Computed values

crystal  symmetry  system  observed  functional  remark  result
Co7Ru  I4/mmm  -  -  GGA-PBEsol  doubtful: it relaxed to a cell whose proportions differ from the given one's by over 8%  formation energy 0.20 eV/atom
CsPbBr3  P4/mbm  -  -  GGA-PBEsol  -  electron effective mass 0.21 m_e
ScNiCuAl  P-3m1  -  -  r²SCAN  -  formation energy -0.52 eV/atom
Cu2ZnGeTe4  Aem2  -  -  r²SCAN  -  formation energy -0.23 eV/atom
Na2CeN2  P-3m1  -  -  HSE  -  calculated band gap 2.82 eV
Zn2As2O7  P-1  -  -  PBE0-1/3  -  calculated band gap 5.71 eV
V4SSe6Te  Cm  -  -  rev-vdW-DF2  -  volume 20.4 Å³/atom
PtHgF6  R-3  -1.6% [0001] uniaxial strain  -  GGA-PBEsol  -  volume 14.2 Å³/atom
lutetium hafnate  C2/m  -  -  MACE-MPA-0 (machine-learned potential)  -  shear modulus (Hill average) 38.87 GPa; Young's modulus (Hill average) 105.4 GPa; Poisson's ratio (Hill average) 0.356; longitudinal speed of sound in a polycrystal 4.713 km/s; transverse speed of sound in a polycrystal 2.230 km/s; elastic Debye temperature 297.6 K
Ti3Nb2C4  C2/m  -1.2% isotropic strain within the (010) plane  -  r²SCAN  -  calculated band gap 0.00 eV
Mn2Ga3  P4/m  magnetic ordering: ferromagnetic  -  AM05  -  magnetic moment 0.99 μB/atom
face-centered cubic aluminum  -  -  volume = 16.41 Å³/atom (diffraction)  LDA  -  volume 15.6 Å³/atom
rock-salt calcium oxide  Fm-3m  -1.2% isotropic strain within the (110) plane  -  HLE17  -  hole mass (harmonic mean over directions) 1.058 m_e
FePtF6  P-31c  -  -  r2SCAN+rVV10  doubtful: it includes the strain energy of another functional's geometry  formation energy -1.94 eV/atom
Co2CuAl4  R-3m  -  -  GGA-PBEsol  -  volume 12.9 Å³/atom
Pd3Pb4  C2/m  -  -  SevenNet-0 (machine-learned potential)  without LO-TO splitting  highest zone-center phonon 118 cm-1
A-type europium(III) oxide  -  -  -  r²SCAN  -  largest spin moment on one atom 5.904 μB
AgNbO3  C2/m  -  -  TM  -  median energy of the optical transitions 6.113 eV
KBrI6  R-3m  -  -  HSE  -  electron effective mass 0.23 m_e
CoNiSn  F-43m  -  -  GGA-PBEsol  not the ground state  bulk modulus 136 GPa
Zr4NO  I41md  -1% [001] uniaxial strain  -  r²SCAN  -  energy relative to the unstrained cell 1.596 meV/atom; uniaxial stress, positive in tension -3.166 GPa
BaSr2O3  C2/c  -  -  RS-DDH+SOC  -  calculated band gap 4.99 eV
SiO2  I41/amd  -  SiO2 (amorphous): refractive index = 1.46 (glass); SiO2 (α-quartz, P3121): exciton binding energy = 0.6 eV (single crystal, approximate, absorption edge minus first exciton peak)  HSE06+BSE  -  binding energy of the lowest direct exciton 0.729 eV; refractive index at 589 nm with excitons 1.739
AlB2-type manganese diboride  -  [1-100], [0001] shear strain component = +3.38%  -  r²SCAN  -  density of states within about 0.4 eV of the Fermi level 0.145 states/eV per atom; energy relative to the unstrained cell 3.575 meV/atom; shear stress 4.277 GPa